{"compound": "ZrAl2", "space_group": "Fd-3m", "method": "r2SCAN meta-GGA", "net moment [μB/atom]": 0.00}
{"compound": "NbO2Cl", "space_group": "Pnma", "method": "r²SCAN+D4", "net moment [μB/atom]": 0.00}
{"compound": "YbRu2Si2", "space_group": "I4/mmm", "method": "r2SCAN meta-GGA", "volume [Å³/atom]": 16.5}
{"compound": "V3MoP4", "space_group": "P-6m2", "method": "phonons alone in PBEsol, at 300 K", "mean free path of electrons at 300 K [nm]": 9.2}
{"compound": "LiBiOS", "space_group": "P4/nmm", "method": "r²SCAN+rVV10", "net moment [μB/atom]": 0.00}
{"compound": "NiCr2Se4", "space_group": "C2/m", "method": "r2SCAN meta-GGA", "largest atomic moment [μB]": 2.81, "magnetisation [T]": 0.00, "lead of parallel spins over the best other order [meV per magnetic atom]": -35}
{"compound": "Y3PtCd5", "space_group": "P-6", "method": "DFT (PBEsol)", "volume [Å³/atom]": 22.6}
{"compound": "SrCrTe2", "space_group": "Cmcm", "method": "r²SCAN+rVV10", "hole mass in the heaviest direction [mₑ]": 0.65, "holes' distance to the next band at their edge [eV]": 0.16, "electrons' least distance to the next band, among the states near their edge [eV]": 0.27, "holes' least distance to the next band, among the states near their edge [eV]": 0.00}
{"compound": "Hg(NH2)Br", "space_group": "Pmma", "method": "vdW-DF3-opt2", "density [g/cm³]": 5.97, "energy above competing phases [meV/atom]": 126}
{"compound": "MgAl2Si2", "space_group": "P-3m1", "method": "DFT (PBEsol)", "phonon-limited resistivity at 300 K [μΩ cm]": 46.1}
{"compound": "CaYb2Ga2H2", "space_group": "I4/mmm", "method": "DFT (PBE)", "energy of formation [eV/atom]": -0.52}
{"compound": "BaSiH2", "space_group": "Pnma", "method": "r2SCAN meta-GGA", "hole mass in the heaviest direction [mₑ]": 0.96, "holes' distance to the next band at their edge [eV]": 0.13, "electrons' least distance to the next band, among the states near their edge [eV]": 0.00, "holes' least distance to the next band, among the states near their edge [eV]": 0.07, "complexity factor of the electrons": 11.4}
{"compound": "KPtTl", "space_group": "Pnma", "method": "anisotropic Eliashberg theory in r²SCAN", "superconducting temperature by anisotropic Eliashberg theory in r2SCAN [K]": 0.0}
{"compound": "Sb2O3", "space_group": "P4_2/nmc", "method": "r²SCAN+rVV10", "bulk modulus [GPa]": 33, "expt.": "Sb2O3 (Pccn): bulk modulus 27 GPa (powder, high-pressure X-ray diffraction)"}
{"compound": "K2AuSb", "space_group": "Cmcm", "method": "r²SCAN, of the electrons alone, at long wavelengths", "birefringence": 0.736, "refractive index": 2.644}
{"compound": "monoclinic GeAs", "space_group": "C2/m", "method": "r²SCAN+rVV10", "net moment [μB/atom]": 0.00}